DFT results

HSE06@PBE predicts that ordered LiCl0.75Br0.25 (space group C2/m) (+1.5% biaxial strain in the (001) plane) has a calculated band-gap energy of 6.7 eV. HSE06@PBE predicts that alpha-TeO2 has a calculated band-gap energy of 4.0 eV. Experimentally, TeO2 (P41212) has a band gap of 3.69 eV (powder, 295 K, diffuse reflectance). GFN1-xTB (tight binding) predicts that AlB4N4P (space group R3m) (+1.5% biaxial strain in the (0001) plane) has a mean atomic volume of 8 Å³/atom. PBE+D4 gives In6NBr3 (space group Fm-3m) an E_form of 0.0 eV/atom. PBEsol gives Na3SbS3 (space group R3c) (at 4 GPa) a calculated Eg (direct) of 2.577 eV. PBE predicts that GeO2 (space group Cc) (remark: doubtful) has a harmonic mean of the directional hole effective masses of 4.934 m₀. PBE gives CuAuO2 (space group R-3m) a mean atomic volume of 15 Å³/atom. rev-vdW-DF2 gives MgSnSeTe (space group P-6m2) a mean atomic volume of 36 Å³/atom. r2SCAN+rVV10 gives ordered W0.5Mo0.5SSe (space group Pm) (+2% biaxial strain in the (001) plane) a calculated Eg (direct) of 1.076 eV. In the lab, W0.5Mo0.5SSe (alloy, P63/mmc) shows an optical gap of 1.74 eV (nanostructure, UV-Vis absorbance). PET-OMat-S (machine-learned potential) predicts that Mg2PbBiBr3 (space group P4/mmm) has a mean atomic volume of 32 Å³/atom. r2SCAN predicts that InBP2 (space group R3m) (+1% biaxial strain in the (0001) plane) has a calculated Eg (direct) of 0.334 eV. vdW-DF-C09 predicts that HfZr2SiO8 (space group P-4m2) (remark: doubtful: it includes the strain energy of another functional's geometry) has an E_form of -3.3 eV/atom. WC gives a two-dimensional structure of MgFeClBr3 (+4% uniaxial strain in its plane, at right angles to a shortest lattice vector) an E_vac − EF of 5.1 eV. r2SCAN gives CdSnAs2 (space group Aem2) a mean atomic volume of 29 Å³/atom. GW (G₀W₀@PBE) predicts that Li2BiSbO6 (space group R3) has a calculated band-gap energy of 2.2 eV. rSCAN gives CaAgGe (space group P-62m) (+0.5% biaxial strain in the (0001) plane) an electronic DOS in a window of about ±0.2 eV centered on the Fermi energy of 0.503 states/eV per atom, an E_strain of 0.418 meV per atom and a mean in-plane stress σ∥ (positive = tensile) of 0.600 GPa.